We ran SevenNet-l3i5 (machine-learned potential) on Fe2Sc [Fd-3m, cubic] and found that its volume is 14.1 Å³/atom. In the lab, it shows a volume of 14.53 Å³/atom (diffraction). We ran MACE-MPA-0 (machine-learned potential) on RhCo [P3m1] (+2.4% biaxial strain in the (0001) plane) and found that its volume is 13.3 Å³/atom. When O8Si3Sn [Immm, orthorhombic] is calculated with LDA (remark: doubtful: it includes the strain energy of another functional's geometry), the energy relative to the Cmmm order is 12.39 meV/atom. We ran PBEsol on O4RuTi [Cmmm, orthorhombic] (+1.2% shear, axes [001] and [010]) and found that its density of states within about 0.2 eV of the Fermi level is 0.689 states/eV per atom, its energy relative to the unstrained cell is 0.489 meV/atom and its shear stress is 1.233 GPa. When rhombohedral AlBiO3 [R3c, rhombohedral] (under 2.5 GPa pressure) is calculated with PBEsol, the lattice constant a is 5.338 Å, the density is 8.715 g/cm³, the mean distance to the nearest neighbour is 1.969 Å and the mean distance from the Bi site to its 6 nearest neighbours is 2.401 Å. As measured, AlBiO3 (R3c) at ambient pressure has a = 5.375, c = 13.391 Å (powder). As measured, AlBiO3 (perovskite, R3c) at ambient pressure has a density of 8.201 g/cm³ (from unit-cell volume). When Mo3W4 [C2/m, monoclinic] is calculated with PW91, the density of states within about 0.2 eV of the Fermi level is 0.542 states/eV per atom. We ran GFN1-xTB (tight binding) on Al2PAs [R3m] and found that its bulk modulus is 68 GPa. When Bi2GeTe4 [R3m, rhombohedral] is calculated with rev-vdW-DF2, the energy of formation is -0.17 eV/atom. Measurements on Bi2GeTe4 (alloy, R-3m) find a formation enthalpy of -114 kJ/mol (quantitative DTA).